ordered Hf0.75Zr0.25O2 [#115], +2% equibiaxial strain in (100), other strain components zero / r2SCAN / calculated minimum direct energy gap: 4.865 eV
ordered Si0.125Ge0.875 [#8], ε_biax = -1% in the (010) plane / r2SCAN / ΔE vs. the undeformed cell: 2.870 meV per atom / average in-plane stress (tensile positive): -1.913 GPa
C4Ti3W [#166] / PET-OMAD-S (machine-learned potential) / V/N: 9.9 Å3/atom
Cr4GaSiC2 [P-6m2] / LDA / N(E) within ~0.2 eV of EF: 0.836 states/eV per atom
HfN3Ti2 [#164] / LDA / N(E) within ~0.2 eV of EF: 0.362 states/eV per atom
InGa4AlP6 [R3] / PBEsol / polycrystalline shear wave velocity: 3.399 km s⁻¹ / θD from the mean sound velocity: 407.9 K
As4In5N [#119] / vdW-DF / formation enthalpy: -0.11 eV per atom
InNb6Sn [#200] / PBE / V/N: 18.9 Å3/atom
Hf2Zr3O10 [R-3m], -2% uniaxial strain along [0001] / PBE / hole eff. mass (directional harmonic avg.): 0.718 m₀ / ΔE vs. the undeformed cell: 2.620 meV per atom / stress along the uniaxial loading direction (positive for tension): -3.669 GPa
ordered Ga0.5Al0.5P0.5As0.5 [#156], ε_biax = -0.5% in the (0001) plane / PBEsol / min. optical phonon freq. at Γ (imag. as negative): 50.26 1/cm
Nb3NiSi4 [#6] / MACE-MPA-0 (machine-learned potential) / min. optical phonon freq. at Γ (imag. as negative): 104.6 1/cm
CaCu5-type Co5La [#191], uniaxial [1-100] strain of +1% / rVV10 / N(E) within ~0.2 eV of EF: 1.619 states/eV per atom / near-EF spin polarization: -78.13 % / maximum site-projected spin moment: 1.440 Bohr magnetons; vs observed: unstrained Co5La (P6/mmm): ordered moment = 1.6 μB (for Co, 293 K, time-of-flight neutron powder diffraction)
Co12TaTiW2 [#38] / PBEsol / lattice constant a: 5.024 Å / b-axis length: 7.101 Å / unit-cell edge length c: 10.04 Å / ρ: 12.09 g/cm3 / mean distance to the closest neighbouring atom: 2.489 Å / shortest Ti–X distance (X in the first shell): 2.496 Å
WMoS2Se2 [P3m1], +2.4% biaxial strain in the (0001) plane / PBE+D3(BJ) / min. optical phonon freq. at Γ (imag. as negative): 28.25 1/cm
AgNbS3 [#148], R3 ordering, 38% unlike pairs / PBE (remark: doubtful: it includes the strain energy of another functional's geometry) / E − E(R3c ordering): -37.08 meV per atom
ordered Mg0.5Cd0.5Ga2O4 [#216], uniaxial [110] strain of +2%, laterally clamped / PBEsol / mean distance to the closest neighbouring atom: 2.017 Å / shortest Cd–X distance (X in the first shell): 2.119 Å / first-shell Cd bond distance (max.): 2.121 Å
Fe3PtSeTe3 [#156] / PBEsol / unit-cell edge length c: 10.23 Å
Al2GaO6Sc [#146] / PBEsol / bulk modulus: 214 GPa
Mg5O6Zn [#12], ε_biax = +2% in the (001) plane / PBE / V/N: 10.0 Å3/atom
BiPSTe2 [#160] / PBE+D3(BJ) / V/N: 26.0 Å3/atom
BiLiTe2 [#160] / PBE / calculated minimum direct energy gap: 1.248 eV
MoO6S [#127] / PBEsol / formation enthalpy: -1.05 eV per atom
AlTaO4 [I41md] / PBE0@PBE / calculated electronic band gap: 5.28 eV
BiCdPSn [#160] / PBEsol / formation enthalpy: 0.03 eV per atom
GaInTe4Zn [#5] / WC / hole eff. mass (directional harmonic avg.): 0.176 m₀
MnNi6Pt [#123] / LDA / N(E) within ~0.2 eV of EF: 1.716 states/eV per atom / near-EF spin polarization: -18.58 % / maximum site-projected spin moment: 2.738 Bohr magnetons
ordered TiSe1.5S0.5, two-dimensional crystal, under an in-plane biaxial strain of +4.5% / PBE / ionization energy: 6.26 eV
fcc Ni / LDA / V/N: 10.0 Å3/atom; vs observed: volume = 10.94 Å³/atom (293 K, diffraction)
N3TiVZr [#156], uniaxial [1-100] strain of +1.6% / PET-OMAD-S (machine-learned potential) / V/N: 9.9 Å3/atom
WMoSe4 [Pmmn], -1.5% uniaxial strain along [001] / PBE+D3(BJ) / first-shell W bond distance (max.): 2.533 Å / average strain perpendicular to the loading direction: 0.268 %
tetragonal PbTiO3 [P4mm] / MACE-MPA-0+D3(BJ) (machine-learned potential) / formation enthalpy: -2.52 eV per atom; vs observed: formation enthalpy = -1195 kJ/mol (298 K)
Br3Cl3MoNa2 [#160] / AM05 / magnetization M: 0.22 μB/atom